First-principles data

Compound, Symmetry, System, Functional, Remark, Theoretical bandgap energy [eV], experimental value
HgZnSe2, P3m1, "(11-20) surface, 4.1 Å film", PBEsol, -, 1.99, -
Au, Fm-3m, "(111) facet, 11.8 Å thick layer", r2SCAN+D3(BJ), -, 0.00, "bulk Au (Fm-3m): band gap = 0 eV (a metal, no gap)"
SrZnOS, Cmcm, -, optB88-vdW, -, 2.25, -
Ta2O5, Pmmn, -, HSE06@PBE, -, 4.09, Ta2O5 (phase not stated): band gap = 4.0 eV (n-type)
As2S3, P-1, "ultrathin sheet, 1 layer thick", HSE06@PBE, -, 3.13, "bulk As2S3 (amorphous): optical gap = 2.32 eV (300 K, liquid quenched)"
Al3In2GaTe3Se3, -, ultrathin sheet, HSE06@PBE, -, 2.58, -
In6P5As, Cm, -, PBEsol, -, 0.42, -
CdBiO2Br, P2_1/m, "(010) facet, 8.4 Å thick layer", HSE06, -, 4.01, "CdBiO2Br (alloy, I4/mmm): band gap = 2.76 eV (nanostructure, diffuse reflectance)"
ZnSe, -, "(11-20)-cut slab, thickness ≈ 8 Å, Te substituted for the outermost Se", PBE+D3(BJ), -, 2.20, -
Sb2Te3, R-3m, "ultrathin sheet, 1 layer thick", r2SCAN+rVV10, -, 0.95, bulk Sb2Te3 (R-3m): band gap = 0.28 eV
KO4I, I41/a, "(001) surface, 9.7 Å film", PBE0@PBE, -, 5.38, -
ScAlN2, P4/mmm, "(110) facet, 8.7 Å thick layer", HSE06, -, 2.46, -
chalcopyrite CuInS2, I-42d, "(110) surface, 5.9 Å film", WC, -, 1.01, bulk CuInS2 (I-42d): band gap = 1.53 eV (bulk)
Sn3PtS8, R-3m, -, HSE06@PBE, -, 1.79, -
SnSiC2, P-4m2, -, GW (G0W0@PBEsol), -, 1.74, -
SnPtS4, -, ultrathin sheet, r2SCAN+rVV10, -, 1.46, -
Sr2Ca2InBi, Pmm2, -, PBE+SOC, -, 0.00, -
PdNi2, P-3m1, "(10-10) surface, 11.4 Å film", revPBE, -, 0.00, -
TaTe4, P4/mcc, "(110) facet, 9.4 Å thick layer", HSE06, "doubtful: the step to a band edge, which was taken from another method's bands, may not hold here", 0.00, "bulk TaTe4 (P4/mcc): band gap = 0 eV (metallic, no gap)"
InBP2, P3m1, "(11-20) surface, 3.6 Å film", r2SCAN, -, 1.10, -
Mg6TeSeO12, R-3, -, HSE06@PBE, -, 4.49, -
Ta3CrTe4Se4, -, ultrathin sheet, LDA, not the ground state, 0.00, -
Zr2Ga, I4/mcm, "(100) surface, 9.9 Å film", optB88-vdW, -, 0.00, "bulk Zr2Ga (C16, I4/mcm): band gap = 0 eV (a metal, no gap)"
scheelite-type NaO4I, -, -, PBE0@PBE, -, 4.87, -
AlB3N4, P63mc, -, LDA, -, 4.98, -
rutile SnO2, P42/mnm, -, HSE06, -, 2.76, band gap = 3.6 eV (tetragonal)
BN, P-6m2, "ultrathin sheet, 3-layer-thick film", r2SCAN+rVV10, -, 4.99, "BN (P-6m2): optical gap = 6.1 eV (film, 1 layer, 10 K, deep-UV reflectance and photoluminescence)"
Al2AsSb, R3m, "(11-20) surface, 6.3 Å film", HSE06@PBE, -, 0.66, -
ZrTi5N6, C2/m, "(100) facet, 6.4 Å thick layer", LDA, -, 0.00, -
ScInSi2O7, C2, -, r2SCAN, -, 4.31, -
BiInSe2Te, R3m, -, HSE06@PBE, -, 0.70, -
Ta2NbVTeSe7, -, ultrathin sheet, RPBE, -, 0.00, -